First-principles data

At the HSE level, thallium tetrafluoroaluminate (space group P4/mmm, no. 123) shows a density of 5.903 g/cm³, a mean distance to the nearest neighbour of 1.991 Å, a lattice constant a of 3.665 Å, a lattice constant c of 6.439 Å and a mean distance from the Tl site to its 8 nearest neighbours of 2.969 Å. When it is measured, the density is 6.09 g/cm³ (tetragonal) and a = 3.616, c = 6.366 Å (diffraction).
At the r²SCAN level, the zirconium niobium nitride Zr2NbN (space group P6_3/mmc, no. 194) shows a density of 7.125 g/cm³, a mean distance to the nearest neighbour of 2.481 Å, a lattice constant a of 3.182 Å, a lattice constant c of 15.39 Å and a mean distance from the Nb site to its 12 nearest neighbours of 3.147 Å.
At the r²SCAN level, Cs2ThPbSeS3 (space group Pm) shows a density of 5.494 g/cm³, a mean distance to the nearest neighbour of 3.014 Å, a lattice constant a of 7.537 Å, a lattice constant b of 4.350 Å, a lattice constant c of 8.492 Å and a β of the conventional cell of 107.1 °.
According to r²SCAN, Ca2Cu3Sb (space group R-3m) has a density of 5.654 g/cm³, a mean distance to the nearest neighbour of 2.865 Å, a lattice constant a of 5.385 Å, a lattice constant c of 13.77 Å and a mean distance from the Cu site to its 12 nearest neighbours of 2.967 Å.
According to r²SCAN, Cu2HgGeS3Te (space group Cm) has a density of 5.910 g/cm³, a mean distance to the nearest neighbour of 2.353 Å, a lattice constant a of 8.055 Å, a lattice constant b of 8.013 Å, a lattice constant c of 6.686 Å and a β of the conventional cell of 125.6 °.
According to r²SCAN, the calcium indium oxide Ca3InO (space group Pm-3m, no. 221) has a density of 3.624 g/cm³, a mean distance to the nearest neighbour of 2.633 Å, a lattice constant a of 4.864 Å and a mean distance from the Ca site to its 2 nearest neighbours of 2.432 Å.
According to r²SCAN, GaSb6P2As5 (space group R3m, no. 160) has a density of 5.205 g/cm³, a mean distance to the nearest neighbour of 2.612 Å, a lattice constant a of 4.825 Å, a lattice constant c of 58.71 Å and a mean distance from the Sb site to its 4 nearest neighbours of 2.754 Å.
At the r²SCAN level, Ba2HgO2Cl2 (space group C2/m, no. 12) shows a density of 5.509 g/cm³, a mean distance to the nearest neighbour of 2.541 Å, a lattice constant b of 4.213 Å, a lattice constant c of 8.044 Å, a β of the conventional cell of 120.9 ° and a mean distance from the Ba site to its 3 nearest neighbours of 2.592 Å.
At the r2SCAN+rVV10 level, TiTeH2 (space group R-3m, no. 166) shows a density of 5.694 g/cm³, a mean distance to the nearest neighbour of 2.151 Å, a lattice constant a of 3.382 Å, a lattice constant c of 31.36 Å and a mean distance from the Ti site to its 7 nearest neighbours of 2.025 Å.
At the r²SCAN level, AlB2-type BaGa2 (space group P6/mmm) shows a density of 5.310 g/cm³, a mean distance to the nearest neighbour of 2.903 Å, a lattice constant a of 4.410 Å, a lattice constant c of 5.139 Å and a mean distance from the Ga site to its 3 nearest neighbours of 2.546 Å. Experiment gives it a = 4.432, c = 5.064 Å (AlB2 type).
At the r2SCAN+D3(BJ) level, ZrNb3S8 (space group P-3m1) shows a density of 4.331 g/cm³, a mean distance to the nearest neighbour of 2.485 Å, a lattice constant a of 6.876 Å, a lattice constant c of 5.866 Å and a mean distance from the Nb site to its 6 nearest neighbours of 2.482 Å.
According to r²SCAN, Ti3Ir2AuGa2Al (space group Amm2, no. 38) has a density of 10.66 g/cm³, a mean distance to the nearest neighbour of 2.625 Å, a lattice constant a of 3.022 Å, a lattice constant b of 12.63 Å, a lattice constant c of 7.276 Å and a mean distance from the Au site to its 11 nearest neighbours of 2.740 Å.